{"formula": "orthorhombic W2C", "xc": "PW91", "volume [Å³ per atom]": 12.7}
{"formula": "3C-SiC", "case": "(110) in-plane biaxial strain of +3%, no out-of-plane cell relaxation", "xc": "GGA-PBEsol", "remark": "without LO-TO splitting", "ω_max(Γ) [cm-1]": 753, "measured": "unstrained SiC (3C (zinc blende), F-43m): highest zone-centre phonon 797.5 cm⁻¹ (292 K, FTIR reflectance)"}
{"formula": "cubic BiAgCs2Cl6", "case": "(111) in-plane biaxial strain of -3.6%, no out-of-plane cell relaxation", "xc": "GGA-PBE", "computed energy band gap [eV]": 1.70, "measured": "BiAgCs2Cl6 (Fm-3m): optical gap 2.5 eV (from a Tauc plot for an indirect gap, at an unstated temperature, by diffuse reflectance, on a single crystal)"}
{"formula": "HgCd4Mg2Se7", "sg": "R3m, No. 160", "xc": "PET-MAD-S 1.6 (machine-learned potential)", "volume [Å³ per atom]": 28.2}
{"formula": "WMo3S4Se4", "case": "2D slab", "xc": "GGA-PBE", "remark": "doubtful", "EA [eV]": 3.52}
{"formula": "ZnPbTe2", "sg": "P3m1, No. 156", "xc": "GGA-PBE", "electron effective mass [m_0]": 0.33}
{"formula": "W4SSe7", "sg": "P3m1, No. 156", "case": "biaxially strained by +1% in the (0001) plane", "xc": "PBE+D3(BJ)", "lattice parameter a [angstrom]": 3.292, "c-axis lattice parameter [angstrom]": 25.30, "density [g cm⁻³]": 9.232, "nearest-neighbor distance averaged over all atoms [angstrom]": 2.519, "shortest S nearest-neighbour distance [angstrom]": 2.430, "distance from sulfur to the furthest atom in its first coordination sphere [angstrom]": 2.430}
{"formula": "Tl2Li2SnS4", "sg": "Ibam", "xc": "MACE-MPA-0 (machine-learned potential)", "modulus of rigidity (Hill average) [GPa]": 10.28, "VRH Young's modulus [GPa]": 26.68, "Poisson's ratio from the Hill-averaged bulk and shear moduli": 0.297, "polycrystalline longitudinal elastic wave velocity vl [km/s]": 2.699, "polycrystalline shear wave velocity [km/s]": 1.450, "θD from elastic constants [K]": 164.3}
{"formula": "HfVO4", "sg": "Pc", "case": "+0.75% biaxial strain in the (010) plane", "xc": "GGA-PBEsol", "density of states within about 0.4 eV of the Fermi energy [states/eV per atom]": 0.348, "spin polarisation in the vicinity of the Fermi level [%]": 97.08, "highest spin magnetic moment among all atomic sites [μB]": 0.756, "energy relative to the unstrained structure [meV atom⁻¹]": 1.138, "average in-plane normal stress (+ tensile, − compressive) [GPa]": 2.360}
{"formula": "CuCoNb", "sg": "Imma, No. 74", "case": "(001) in-plane biaxial strain of +1.6%, no out-of-plane cell relaxation", "xc": "LDA", "net magnetic moment μ [μB/atom]": 0.00}
{"formula": "CdBeNCl", "sg": "P3m1, No. 156", "xc": "PET-OMAD-S (machine-learned potential)", "remark": "without LO-TO splitting", "ω_max(Γ) [cm-1]": 1106}
{"formula": "HfTe2", "sg": "P-3m1", "case": "-3% uniaxial strain along [1-100]", "xc": "r²SCAN+rVV10", "min. optical phonon freq. at Γ (imag. as negative) [cm-1]": 95.05}